DFT results

At the r²SCAN level, EuPt2Si2 (P4/nmm, #129) shows an average volume per atom of 17.8 Å3/atom.
According to GGA-PBE, alpha-NbPd3 has an average volume per atom of 15.6 Å3/atom. Experimentally, it has a volume of 15.01 Å³/atom (diffraction).
At the r²SCAN level, ErRhGa (Pnma, #62) shows an average volume per atom of 18.3 Å3/atom.
At the r²SCAN level, LuTa7Ru2 (P4/mmm) (no spin) shows an average volume per atom of 17.6 Å3/atom.
At the r²SCAN level, Ba2SrSb2 (Pnma) shows an average volume per atom of 42.7 Å3/atom.
At the r²SCAN level, MnAlSi (Fdd2, #43) shows an average volume per atom of 12.4 Å3/atom.
According to r²SCAN, Ac2ScSiAs (P4/nmm, #129) has an average volume per atom of 30.6 Å3/atom.
According to r²SCAN, Li2ZrTeO6 (R3, #146) has an average volume per atom of 10.7 Å3/atom. As measured, it has a volume of 10.69 Å³/atom (diffraction).
At the r2SCAN+rVV10 level, cubic Cs2AgBiBr6 shows an average volume per atom of 35.5 Å3/atom.
At the r2SCAN+rVV10 level, Te3I (R-3m, #166) shows an average volume per atom of 34.4 Å3/atom.
According to r²SCAN, BaTh3Au2Ge4 (R-3m) has an average volume per atom of 26.6 Å3/atom.
At the r2SCAN+rVV10 level, ZrTaSe4 (P2/m, #10) shows an average volume per atom of 23.6 Å3/atom.
According to r2SCAN+rVV10, La2C2O (P4/nmm, #129) has an average volume per atom of 17.4 Å3/atom.
At the r²SCAN level, alluaudite-like Na3In2(PO4)3 shows an average volume per atom of 12.0 Å3/atom.
At the r²SCAN level, Li3LaSb2 (P-3m1) shows an average volume per atom of 23.2 Å3/atom.
At the GGA-PBE level, PaRu (Cmcm, #63) shows an average volume per atom of 20.8 Å3/atom.
According to r²SCAN, SrNdNi2 (R3m) has an average volume per atom of 26.7 Å3/atom.
At the HSE06+D3 level, Cd2Ga2S5 (C2, #5) shows an average volume per atom of 22.4 Å3/atom.
According to r²SCAN, RbNa5Be8O11 (P-1, #2) has an average volume per atom of 10.7 Å3/atom. When it is measured, the volume is 10.89 Å³/atom (diffraction).
According to GGA-PBE, CsBa2Au3 (Cmcm) has an average volume per atom of 37.0 Å3/atom.
According to GGA-PBE, BaTaSe3 (P63/mmc, #194) has an average volume per atom of 26.8 Å3/atom.
According to r2SCAN+rVV10, GeF2 (P212121, #19) has an average volume per atom of 15.2 Å3/atom. In the lab, it shows a volume of 16.73 Å³/atom (diffraction).
At the r²SCAN level, SmNiGe (Pnma, #62) shows an average volume per atom of 18.4 Å3/atom.
According to r2SCAN+rVV10, PbVO3Cl (Pca21) (no spin) has an average volume per atom of 15.1 Å3/atom.
According to r²SCAN, Ru2B (P63/mmc, #194) has an average volume per atom of 11.3 Å3/atom.
According to r²SCAN, V3Cu11Sb2 (P4mm, #99) has an average volume per atom of 13.1 Å3/atom.
According to r2SCAN+rVV10, CaZrF6 (P-31c, #163) has an average volume per atom of 15.6 Å3/atom.
According to GGA-PBEsol, LiLaSn (Pnma, #62) has an average volume per atom of 25.6 Å3/atom.
At the r²SCAN level, PbZrS3 (Pnma, #62) shows an average volume per atom of 24.6 Å3/atom. Experimentally, it has a volume of 23.63 Å³/atom (diffraction).
At the r²SCAN level, Ti2Nb2CuZn (Pmma) shows an average volume per atom of 15.9 Å3/atom.
At the r2SCAN+rVV10 level, Be2GaAsTe2 (Imm2) shows an average volume per atom of 22.4 Å3/atom.
According to r²SCAN, 1T-NiTe2 (P-3m1) has an average volume per atom of 23.4 Å3/atom. Experimentally, NiTe2 (P-3m1) has a volume of 22.94 Å³/atom (diffraction).